Calculated properties

DFT (LDA) run on R-niobium pentoxide, uniaxial strain ∥ [001]: +2.4% finished: calculated minimum direct band gap = 2.738 eV [expt.: unstrained Nb2O5 (orthorhombic T-phase, Pbam): band gap 3.42 eV (powder, UV-vis spectroscopy)]
HSE12 run on Cs₂SnCl₂At₂ [I4/mmm], under 2 GPa finished: calculated minimum direct band gap = 1.972 eV, harmonic mean of the directional hole effective masses = 0.239 mₑ
LAK run on SrCa₂N₂ [P3̄m1] finished: calculated minimum direct band gap = 2.299 eV
HSE06@PBE run on zinc-blende boron phosphide finished: calculated minimum direct band gap = 4.314 eV [expt.: BP (F-43m): smallest direct gap 4.25 eV (film, photo- and electroreflectance)]
DFT (LDA) run on C4H10N2S4 [P21/c] finished: calculated minimum direct band gap = 0.640 eV
PBEsol+D3(BJ) run on MgCd3Zn2Se6 [Cm], -1% biaxial strain in the (001) plane finished: calculated minimum direct band gap = 0.994 eV
DFT-HSE06 run on C₆H₁₁I₃N₂O [P2₁/c] finished: calculated minimum direct band gap = 3.088 eV
PBE0 run on LaScAl₂O₆ [P3̄m1], uniaxial ε_[112̄0] = +1.5%, ε_⊥ = 0 finished: calculated minimum direct band gap = 6.081 eV, median optical transition energy E_med = 11.76 eV
DFT (LDA) run on CdP₂ (cadmium diphosphide) [Pna2₁], under 3 GPa finished: calculated minimum direct band gap = 1.690 eV [expt.: CdP2 (P43212) at ambient pressure: band gap 2.06 eV (single crystal, 300 K)]
DFT-HSE06 run on Rb₃SbF₆ [R3] finished: calculated minimum direct band gap = 5.705 eV
DFT-r2SCAN run on LiSeAsS [Cm], +1% biaxial strain in the (100) plane, other dimensions held finished: calculated minimum direct band gap = 0.825 eV
DFT-PBEsol run on beta-gallium(III) selenide [Cc], uniaxial strain ∥ [001]: +1% finished: calculated minimum direct band gap = 1.038 eV [expt.: unstrained Ga2Se3 (β, Cc): band gap 1.98 eV (300 K, electrical)]
PBE0 run on Pb₄MgSe₃Te₂ [R3̄m] finished: calculated minimum direct band gap = 1.661 eV
TPSSh run on SeO₃ (selenium trioxide) [P4̄2₁c] finished: calculated minimum direct band gap = 3.806 eV, median optical transition energy E_med = 9.054 eV
HSEsol run on Nb₉AsO₂₅ [P4/n] finished: calculated minimum direct band gap = 3.821 eV
GW (G0W0 from PBEsol) run on InYAl₂N₄ [P3m1], ε_biax = +1.5% in the (0001) plane finished: calculated minimum direct band gap = 2.238 eV
PBE0 run on KAgZn₂F₆ [P4/mmm] finished: calculated minimum direct band gap = 5.707 eV
evGW0@r²SCAN run on Al₄PAsSb₂ [I4̄2m] finished: calculated minimum direct band gap = 1.756 eV
N12-SX run on Mg₂CdCl₆ [C2/m] finished: calculated minimum direct band gap = 5.703 eV
DFT-HSE06 run on Ca2SnO4 [Pbam], +1.5% biaxial strain in the (010) plane finished: calculated minimum direct band gap = 4.439 eV, total energy per atom referenced to zero strain = 3.786 meV atom⁻¹, average of the two in-plane principal stresses (tension taken as positive) = 3.231 GPa [expt.: unstrained Ca2SnO4 (Pbam): band gap 5.05 eV]
DD-PBE0 run on ordered Sr₀.₈Ca₀.₂S [I4/mmm] finished: calculated minimum direct band gap = 3.916 eV
DFT (LDA) run on IrTeBr [C2/m] finished: calculated minimum direct band gap = 0.482 eV
B1WC run on Mg₂ZnBN₃ [P6₃/mmc] finished: calculated minimum direct band gap = 2.059 eV
HSE06+D3(BJ) run on C8H6BrN3O2 [P-1], at 4 GPa finished: calculated minimum direct band gap = 3.771 eV